Within RPBE, Li2Co3Ni3C2 (P-4m2, #115) is found to have a net magnetization of 0.14 μ_B/atom.
When WO3 (P21/c) is measured, the volume is 13.22 Å³/atom (diffraction). Within GGA-PBEsol, cubic tungstia is found to have an atomic volume of 13.8 A^3/atom.
Cs2SnPbI6 (P4/mmm, #123) was studied in GGA-PBEsol, where its K0 equals 18 GPa.
Experimentally, unstrained Al0.25Ga0.25In0.5P (alloy, F-43m) has a band gap of 2.25 eV (disordered alloy, at direct-indirect crossover composition). Within GW (G₀W₀@PBE), In2GaAlP4 (P-4m2, #115) (+1% equibiaxial strain in (001)) is found to have a theoretical band gap of 1.92 eV.
Within PBE+D3(BJ), AgBiAsI (R3m, #160) (with the lattice vectors of AgBiPI) is found to have a lowest q = 0 optical phonon frequency ν_opt (minus sign if imaginary) of 64.93 cm^-1.
IrAgNiAl9 (P4mm, #99) was studied in MACE-MPA-0 (machine-learned potential), where its atomic volume equals 14.8 A^3/atom.
Within PBE+U, KCoSiO4 (Cc, #9) is found to have an atomic volume of 15.6 A^3/atom.
TaNbO5 (I4mm, #107) was studied in GGA-PBE (remark: doubtful: it includes the strain energy of another functional's geometry), where its formation energy from the elements equals -2.57 eV/atom.